According to r²SCAN, SrLa2Ag2 (No. 127) has a volume of 31.6 Å³ per atom.
According to r²SCAN, NiAuSb4 (No. 14) has a volume of 22.8 Å³ per atom.
At the r²SCAN+rVV10 level, ErSI (No. 59) shows a volume of 33.0 Å³ per atom.
At the r²SCAN+rVV10 level, C19H16BrNO (No. 4) shows a volume of 9.7 Å³ per atom.
At the r²SCAN+rVV10 level, AuSb3 (No. 166) shows a volume of 25.5 Å³ per atom. When AuSb3 (Im-3m) is measured, the volume is 28.09 Å³/atom (diffraction).
At the r²SCAN level, YMg14Sn (No. 38) shows a volume of 23.2 Å³ per atom.
According to r²SCAN, Zn4MnSe5 (No. 156) has a volume of 23.2 Å³ per atom.
At the r²SCAN level, LaFeSb2 (No. 51) shows a volume of 25.6 Å³ per atom.
At the r²SCAN+U level, barysilite Pb8MnSi6O21 shows a volume of 14.9 Å³ per atom. When it is measured, the volume is 14.84 Å³/atom (diffraction).
According to r²SCAN, TiV3In2C2 (No. 156) has a volume of 13.7 Å³ per atom.
At the r²SCAN level, MnCo5 (No. 189) shows a volume of 11.2 Å³ per atom.
At the r²SCAN level, LaGaGe (No. 9) shows a volume of 23.4 Å³ per atom.